Simulation summary

compound, space group, case, experiment, functional, remark, result
quartz (silicon dioxide), "P3₂21, #154", "-3% (0001) biaxial strain, out-of-plane dimension fixed", -, PBE, -, "energy relative to the unstrained cell 7.572 meV/atom; mean in-plane stress, positive in tension -2.759 GPa"
Ga3AlAs3Sb, Cm, -, -, PBEsol+D3, doubtful: it includes the strain energy of another functional's geometry, formation energy -0.28 eV/atom
PdIrSi₂, "Pmm2, #25", -, -, r2SCAN, -, density of states within about 0.2 eV of the Fermi level 0.293 states/eV per atom; mean Fermi velocity 5.600 10⁵ m/s
B20 AlPt, -, -, -, SCAN, -, density of states within about 0.2 eV of the Fermi level 0.151 states/eV per atom
W₂SO₉, "Cmmm, #65", -, -, SevenNet-0 (machine-learned potential), -, bulk modulus 175 GPa
NaCl-type hafnium monocarbide, -, under 3 GPa pressure, "HfC (NaCl type, Fm-3m) at ambient pressure: Debye temperature 461 K (298 K, diffraction, X-ray Debye-Waller factors)", PET-OMAD-S (machine-learned potential), -, longitudinal speed of sound in a polycrystal 5.953 km/s; transverse speed of sound in a polycrystal 3.566 km/s; elastic Debye temperature 511.8 K
PbPS₃, -, isolated sheet, -, HSE06@PBE, -, electron affinity 3.83 eV
hexagonal iron(II) telluride, -, -, volume 17.67 Å³/atom (diffraction), MACE-MPA-0 (machine-learned potential), -, volume 18.5 Å³/atom
ordered Sn₀.₅Si₀.₅O₂, "I-4, #82", "+1% (110) biaxial strain, out-of-plane dimension fixed", -, PBEsol, -, static dielectric constant 5.0
InSbS₄, "Cmmm, #65", under 2 GPa pressure, -, PBE+D3(BJ), -, theoretical band gap 0.00 eV
ScLuO3, P3m1, -1% uniaxial strain along [1-100], -, PW91, -, theoretical band gap 3.60 eV
W₂NbCN₂, "P3m1, #156", -, -, PBE, -, theoretical band gap 0.00 eV
cuprite copper(I) oxide, -, under biaxial strain of +2.4% in the (001) plane, unstrained Cu2O (Pn-3m): band gap 2.2 eV (0 K), HSE03, -, theoretical smallest direct gap 1.695 eV
Ga2BP3, Imm2, at 5 GPa, -, r2SCAN, -, longest distance from B to its first shell of neighbours 2.069 Å; change in volume -4.231 %
AlCu, R-3m, "+2.4% biaxial strain in the (10-10) plane, other dimensions held", -, EAM (force field), -, "energy relative to the unstrained cell 15.32 meV/atom; mean in-plane stress, positive in tension 7.545 GPa"
TaScSr₂O₆, "Amm2, #38", -, -, PBEsol, -, theoretical smallest direct gap 1.456 eV
HfNa₃F₈, "Cmcm, #63", under biaxial strain of -3% in the (010) plane, -, PBE, -, longest distance from Hf to its first shell of neighbours 2.018 Å; strain normal to the (010) plane 0.964 %
Al₂GaB₃N₆, "P3m1, #156", shear strain of +1.5% between the [11-20] and [1-100] directions, -, PBEsol, -, static dielectric constant 10.2
Tl₂CuSr₂O₆, "Cmce, #64", -, -, PBEsol, -, longest distance from Tl to its first shell of neighbours 2.110 Å
MnHfSr₂O₆, "P4/mmm, #123", with the lattice vectors of Sr₂HfTiO₆, -, PBE, -, mean distance to the nearest neighbour 2.133 Å; mean distance from the Mn site to its 6 nearest neighbours 1.985 Å
Hf₂SrBaO₆, "P4/mmm, #123", -, -, HSE06@PBE, -, theoretical smallest direct gap 5.711 eV
AgNa₂SbBr₆, "Fm-3m, #225", -, -, LAK, -, hole mass (harmonic mean over directions) 0.327 m_e
PbZrSrBaO₆, "Pmm2, #25", -, -, r2SCAN, doubtful, hole mass (harmonic mean over directions) 1.253 m_e
LaAsP₂, "C2/m, #12", under biaxial strain of -3% in the (010) plane, -, PBEsol, -, lattice constant a 8.809 Å; lattice constant b 7.523 Å; lattice constant c 5.223 Å; density 5.726 g/cm³; mean distance to the nearest neighbour 2.472 Å; shortest distance from P to its first shell of neighbours 2.240 Å